At the MACE-MPA-0 (machine-learned potential) level, trigonal ordered Al0.5Ga1.5NP (P3m1) (same cell size and shape as AlGa3N2As2) (remark: without LO-TO splitting) shows a highest zone-center phonon of 482 cm⁻¹.
At the r2SCAN level, SrAsH (P21/m) (+1.6% biaxial strain in the (010) plane, other dimensions held) (remark: doubtful: the cell may not be fully relaxed; without LO-TO splitting) shows a highest zone-center phonon of 2003 cm⁻¹.
According to r2SCAN, tetragonal Mg4LaGe3 (P4/mmm) (remark: without LO-TO splitting) has a highest zone-center phonon of 305 cm⁻¹.
According to PBEsol, orthorhombic Al5IrTi2 (C222) (remark: without LO-TO splitting) has a highest zone-center phonon of 372 cm⁻¹.
According to PET-OMat-S (machine-learned potential), Al7As5Sb2 (R3m) (remark: without LO-TO splitting) has a highest zone-center phonon of 367 cm⁻¹.
At the r2SCAN level, orthorhombic ordered AlAs0.2Sb0.8 (Imm2) (pressure: 2 GPa) (remark: without LO-TO splitting) shows a highest zone-center phonon of 355 cm⁻¹.
According to r2SCAN, monoclinic InCoSi (P21/m) (+1% (010) biaxial strain) (remark: without LO-TO splitting) has a highest zone-center phonon of 392 cm⁻¹.
At the r2SCAN level, monoclinic GaInOSe2 (Cc) (remark: doubtful: it relaxed to a cell whose proportions differ from the given one's by over 8%; without LO-TO splitting) shows a highest zone-center phonon of 733 cm⁻¹.
At the HISS level, cubic InHf3N (Pm-3m) (same cell size and shape as Ti3InN) (remark: without LO-TO splitting) shows a highest zone-center phonon of 685 cm⁻¹.
According to r2SCAN, orthorhombic CaBa2F6 (Immm) (same cell size and shape as Ba2PbF6) (remark: without LO-TO splitting) has a highest zone-center phonon of 303 cm⁻¹.
According to PET-MAD-S 1.6 (machine-learned potential), Li2Hg2PSb (R3m) (-1.5% uniaxial strain along [1-100]) (remark: without LO-TO splitting) has a highest zone-center phonon of 305 cm⁻¹.
According to HSE06, tetragonal ZnAgAu2 (P4/mmm) (pressure: 12 GPa) (remark: without LO-TO splitting) has a highest zone-center phonon of 201 cm⁻¹.
According to r2SCAN, tetragonal zinc(II) oxide (P42/mmc) (remark: without LO-TO splitting) has a highest zone-center phonon of 640 cm⁻¹. In experiments on ZnO (P63mc), the highest zone-centre phonon is 551.7 cm⁻¹ (single crystal, 10 K, inelastic neutron scattering).
At the HSE06 level, tetragonal RuPdCaGe2 (I-4m2) (remark: without LO-TO splitting) shows a highest zone-center phonon of 259 cm⁻¹.
According to vdW-DF-cx, 3R-tantalum diselenide (remark: without LO-TO splitting) has a highest zone-center phonon of 250 cm⁻¹.
According to PBEsol, tetragonal Pd4Se (P-421c) (under uniaxial strain of +2.4% in the [001] direction) (remark: without LO-TO splitting) has a highest zone-center phonon of 231 cm⁻¹.